Computed values

compound; symmetry; method; result; measured
Hg3F5; I4/mmm; r2SCAN; calculated bandgap 1.11 eV; -
CrCaO2; P4/mmm; HSE06; calculated bandgap 2.21 eV; -
silica; P63/mmc; r2SCAN; formation energy from the elements -2.98 eV atom⁻¹; SiO2 (α-tridymite): formation enthalpy -909.06 kJ/mol, or -3.1406 eV/atom (298 K)
RhCo2TcP2; Pmn21; r2SCAN+rVV10; "ρ 9.05 g cm⁻³; cohesion energy 5.49 eV atom⁻¹; density of states at the Fermi level 0.508 per eV per atom"; -
thallium(I) chloride; P4/nmm; r2SCAN+rVV10; total magnetic moment per atom 0.00 Bohr magnetons per atom; -
Cu2ScLa2; P4/mbm; PBE; calculated bandgap 0.00 eV; -
Hf2SbS5I; C2/m; r2SCAN+rVV10; formation energy from the elements -1.29 eV atom⁻¹; -
sodium molybdate; Fddd; r2SCAN; calculated minimum direct band gap 4.59 eV; Na2MoO4 (Fd-3m): optical gap 4.57 eV (absorption edge from [F(R)hv]^2 plot, UV-Vis diffuse reflectance)
Be2MgN2; P-3m1; HSE06; volume 7.5 Å³/atom; volume 7.70 Å³/atom (diffraction)
CoCuLuSrO5; P4mm; r2SCAN+rVV10; volume 11.8 Å³/atom; -
K4PbO3; P21; HSE06; calculated minimum direct band gap 3.62 eV; -
cubic K2PtBr6; Fm-3m; r2SCAN; K_0 16 GPa; bulk modulus 15.2 GPa (Brillouin scattering / ultrasonics)